Simulation summary

When a sheet of 4Hb-TaS2 in P63/mmc (1 layer) is calculated with rVV10, the work function is 5.2 eV. Experiment gives TaS2 (P-3m1) a work function of 5.2 eV.
We ran HSE12 on the (100) surface plane of Ru3W in No. 139 (thickness t = 7.6 Å) and found that its work function is 4.7 eV.
When the (101) surface plane of BiTi3 in No. 140 (thickness t = 11.8 Å) is calculated with BEEF-vdW, the work function is 4.1 eV.
We ran PBEsol on the (100) surface plane of IrLaGe2Si in No. 107 (thickness t = 6.6 Å) and found that its work function is 4.1 eV.